{"formula": "In2Ga3AlAs6", "sg": "P1", "case": "-2.4% biaxial strain in the (001) plane", "xc": "mBJ", "computed direct gap Eg,dir [eV]": 1.216}
{"formula": "cubic silicon nitride", "case": "+1.6% biaxial strain in the (001) plane, other dimensions held", "xc": "DFT (PBEsol)", "computed direct gap Eg,dir [eV]": 3.087, "measured": "unstrained Si3N4 (cubic spinel, Fd-3m): band gap = 4.8 eV (powder, soft X-ray absorption and emission spectroscopy)"}
{"formula": "Ba2OS", "sg": "R-3m", "case": "+2% biaxial strain in the (0001) plane", "xc": "PBE+D3(BJ)", "computed direct gap Eg,dir [eV]": 2.250}
{"formula": "tetragonal zirconium dioxide", "case": "+2% uniaxial strain along [001]", "xc": "r2SCAN meta-GGA", "computed direct gap Eg,dir [eV]": 4.824, "measured": "ZrO2 (tetragonal, P42/nmc): smallest direct gap = 5.87 eV (film, nanostructure, 5 nm layers in Al2O3 nanolaminate, Al2O3 absorption subtracted, optical transmission and reflection)"}
{"formula": "IMgScSe2", "sg": "I-4m2", "case": "+0.75% shear strain between [001] and [100]", "xc": "DFT (PBEsol)", "computed direct gap Eg,dir [eV]": 1.766}
{"formula": "ordered Ge0.5Si0.5O2", "sg": "I-4", "xc": "PBE0", "computed direct gap Eg,dir [eV]": 7.376}
{"formula": "ordered Ga0.5Al1.5O3", "sg": "R3", "case": "+3% uniaxial strain along [0001]", "xc": "HSE06@PBE", "computed direct gap Eg,dir [eV]": 6.427, "measured": "Ga0.5Al1.5O3 (alloy, R-3c): band gap = 7.88 eV (film, XPS energy-loss onset)"}
{"formula": "AlInO3", "sg": "C2/m", "case": "+1.5% uniaxial strain along [001]", "xc": "WC", "computed direct gap Eg,dir [eV]": 2.448}
{"formula": "wurtzite boron nitride", "case": "+3% uniaxial strain along [0001]", "xc": "non-SCC DFTB (tight binding)", "computed direct gap Eg,dir [eV]": 7.329, "measured": "BN (hexagonal (layered), P63/mmc): smallest direct gap = 6.42 eV (film, 300 K, photocurrent excitation spectroscopy)"}
{"formula": "ordered Ge1.5Si1.5N4", "sg": "C2", "case": "+4.5% biaxial strain in the (100) plane", "xc": "WC", "computed direct gap Eg,dir [eV]": 2.538}
{"formula": "Ta2O5 (tantala)", "sg": "Pmm2", "xc": "HSE06@PBE", "computed direct gap Eg,dir [eV]": 4.475, "measured": "Ta2O5 (Amm2): band gap = 4.0 eV (powder, diffuse reflectance)"}
{"formula": "Lu2Ge2O5", "sg": "P-3m1", "case": "at 4 GPa", "xc": "PBE0@PBE", "computed direct gap Eg,dir [eV]": 2.410}
{"formula": "PtS7SeSn3", "sg": "P3m1", "xc": "r2SCAN+rVV10", "computed direct gap Eg,dir [eV]": 1.518}
{"formula": "ordered Hf0.5Ti0.5O2", "sg": "I-4m2", "case": "at 2.5 GPa", "xc": "HSE06 hybrid DFT", "computed direct gap Eg,dir [eV]": 4.114}
{"formula": "InO3Sc", "sg": "R32", "xc": "revTPSS", "computed direct gap Eg,dir [eV]": 3.057}
{"formula": "Bi2S3 (bismuth(III) sulfide)", "case": "sheet", "xc": "HSEsol", "computed direct gap Eg,dir [eV]": 2.218}